DFT (LDA) gives ZrNiGe in P-62m (remark: doubtful: it includes the strain energy of another functional's geometry) an E_form of -0.80 eV per atom. PET-OMat-S (machine-learned potential) gives NbRu2Pt in P4/mmm (+1.12% shear strain between [100] and [001]) a minimum optical phonon frequency ω_min at the Γ point (imaginary modes negative) of 120.9 cm-1. PET-OMat-S (machine-learned potential) gives tetragonal Pt2WMg in No. 123 a volume of 15.7 Å3/atom. RPA@r²SCAN gives cubic Cu2Ge in No. 225 an E_form of 0.17 eV per atom. PET-MAD-S 1.6 (machine-learned potential) gives orthorhombic ordered Mg0.75Zn0.25O in No. 47 a κl,avg (300 K) of 17.35 W/(m K) and a lattice thermal conductivity (κxx + κyy + κzz)/3 at 300 K with one isotope per element of 17.96 W/(m K). DFT-HSE06 predicts that cubic PdPtHfY in No. 216 has an E_form of -0.97 eV per atom. DFT-PBEsol gives hexagonal Zn4NiSc in No. 187 (using the YNiZn4 cell parameters) an electronic density of states near the Fermi level (within about 0.2 eV) of 0.569 states/eV per atom, an isotropically averaged Drude plasma energy of 4.357 eV, an in-plane Drude plasma frequency of 3.932 eV, a c-axis Drude plasma frequency of 5.103 eV, an orientation-averaged ρλ product of 12.50 10⁻¹⁶ Ω m² and an in-plane ρ0 × λ (⊥ c) of 14.20 10⁻¹⁶ Ω m². DFT-r2SCAN gives TaTiWSi6 in Fmm2 a ρ(300 K) of 22.3 uOhm cm. DFT-HSE06 gives monoclinic BiO2 in No. 15 (+1% [001] uniaxial strain) a calculated electronic band gap of 2.23 eV. When unstrained BiO2 (C2/c) is measured, the optical gap is 2.0 eV (at an unstated temperature). DFT-r2SCAN predicts that InN in F-43m (-2.4% biaxial strain in the (001) plane) has a minimum optical phonon frequency ω_min at the Γ point (imaginary modes negative) of 459.9 cm-1, a κl,avg (300 K) of 118.7 W/(m K), a κL perpendicular to c at 300 K of 114.0 W/(m K), a lattice thermal conductivity in the c direction at 300 K of 128.1 W/(m K) and a lattice thermal conductivity (κxx + κyy + κzz)/3 at 300 K with one isotope per element of 120.0 W/(m K). In experiments on unstrained InN (P63mc), the thermal conductivity is 120 W/(m K) (295 K). In experiments on unstrained InN (wurtzite, P63mc), the thermal conductivity is 1 W/(cm K), or 100 W/(m K) (300 K). DFT-r2SCAN gives tetragonal VAgBaNaSe4 in No. 82 (remark: without LO-TO splitting) a highest-frequency Γ mode without LO–TO splitting of 321 cm-1. RPA@r²SCAN gives trigonal Mo2N in No. 162 an E_form of -0.26 eV per atom. Experiment gives Mo2N (phase not stated) a formation enthalpy of -19.5 kcal/mol (298.15 K, combustion calorimetry). DFT-HSE06 gives rhombohedral NaN3 in No. 166 (relaxed from R3m) a calculated electronic band gap of 5.45 eV. DFT-HSE06 predicts that Ba2ZrNbO6 in Fm-3m (at 4 GPa) has an electronic density of states near the Fermi level (within about 0.2 eV) of 0.188 states/eV per atom. mBEEF gives orthorhombic Au3Si in No. 25 (remark: doubtful: it includes the strain energy of another functional's geometry) an E_form of 0.14 eV per atom. GFN1-xTB (tight binding) gives trigonal Ti5NbC6 in No. 164 (+3% [0001] uniaxial strain) (remark: without LO-TO splitting) a highest-frequency Γ mode without LO–TO splitting of 616 cm-1. DFT-PBEsol predicts that hexagonal LiO in No. 187 has a minimum optical phonon frequency ω_min at the Γ point (imaginary modes negative) of 224.8 cm-1. DFT-r2SCAN predicts that BaSrSn2N4 in I-4 (-1% uniaxial strain along [110]) has a unit-cell edge length c of 7.872 angstrom, a ρ of 6.044 g/cm^3, a mean NN distance of 2.223 angstrom, a shortest bond length from Ba to its first coordination sphere of 2.717 angstrom, a longest Ba bond length in the first coordination shell of 2.717 angstrom and a mean strain normal to the load axis of 0.479 %. DFT-PBEsol predicts that rhombohedral Sr2OS in No. 166 (using the Ba2OS cell parameters) has a calculated Eg^dir of 2.275 eV. DFT-r2SCAN predicts that SiSe2 in P3221 (remark: without LO-TO splitting) has a highest-frequency Γ mode without LO–TO splitting of 437 cm-1. When SiSe2 (bulk chain structure of edge-sharing tetrahedra, Ibam) is measured, the highest zone-centre phonon is 515 cm⁻¹ (Raman). HISS predicts that LaCoPoO6 in P312 (+4.5% biaxial strain in the (0001) plane, other dimensions held) has a calculated electronic band gap of 3.12 eV. r²SCAN+SOC gives orthorhombic CuZnSb2 in No. 38 a volume of 22.2 Å3/atom. N12 gives Zr2GaC in P63/mmc a volume of 16.4 Å3/atom. WC predicts that chalcopyrite ZnSiN2 has a volume of 10.3 Å3/atom. DFT-PBEsol predicts that K5H4I in Immm has a volume of 27.7 Å3/atom. DFT (LDA) predicts that monoclinic AlKS2 in No. 15 has a calculated electronic band gap of 3.08 eV. DFT-PBEsol gives monoclinic ordered GaP0.25As0.75 in No. 6 a volume of 22.0 Å3/atom. DFT-PBEsol predicts that spinel Mg2GeO4 (-1% (001) biaxial strain) has a total (electronic + ionic) dielectric constant of 8.4. DFT-r2SCAN predicts that orthorhombic LiNa3K2Cs2Te4 in No. 42 has a mean nearest-neighbour (NN) distance of lithium for a coordination number of 4 of 3.007 angstrom. WC gives tetragonal ZnCdOS in No. 129 a calculated electronic band gap of 0.00 eV. r²SCAN+rVV10 predicts that CoC2N2S2 in C2/m (at 1.5 GPa) has a volume of 15.3 Å3/atom. Experiment gives CoC2N2S2 (C2/m) at ambient pressure a volume of 16.55 Å³/atom (2 K, diffraction). r²SCANh gives tetragonal SnMg2SiN4 in No. 121 a calculated Eg^dir of 3.075 eV.